DFT results

| formula | space group | system | method | remark | result | expt. |
|---|---|---|---|---|---|---|
| Ta₃Nb₂VN₆ | P3 | - | MACE-MPA-0 (machine-learned potential) | without LO-TO splitting | highest zone-center phonon frequency 528 cm⁻¹ | - |
| Ga₂B₂N₃As | Pmm2 | at 8 GPa | LDA | - | hole mass (harmonic mean over directions) 1.088 m_e | - |
| LiFeS₂O₈ | C2/m | -0.75% biaxial strain in the (100) plane | PBE+U | - | largest spin moment on one atom 4.175 μB | unstrained LiFeS2O8 (P21/c): ordered moment = 4.33 μB (for Fe, 1.85 K, neutron powder diffraction) |
| Hf₄TiCN₄ | R3m | -3% biaxial strain in the (0001) plane | MACE-MPA-0 (machine-learned potential) | - | energy relative to the unstrained cell 35.75 meV/atom; mean in-plane stress, positive in tension -17.36 GPa | - |
| LiPbAlP₂ | Pmmm | - | PET-OMAD-S (machine-learned potential) | doubtful: it relaxed to a cell whose proportions differ from the given one's by over 8% | lowest optical phonon at the zone centre (negative if imaginary) -54.59 cm⁻¹ | - |
| CrPb2O5 | C2/m | -0.8% uniaxial strain along [100] | r2SCAN | - | theoretical smallest direct gap 2.164 eV | - |
| scotlandite (lead sulfite) | - | - | PBEsol | - | shortest distance from O to its first shell of neighbours 1.541 Å; longest distance from O to its first shell of neighbours 1.547 Å | - |
| cesium copper tribromide | C222₁ | -1.5% biaxial strain in the (010) plane, other dimensions held | r2SCAN | - | energy relative to the unstrained cell 1.690 meV/atom; mean in-plane stress, positive in tension -0.522 GPa | - |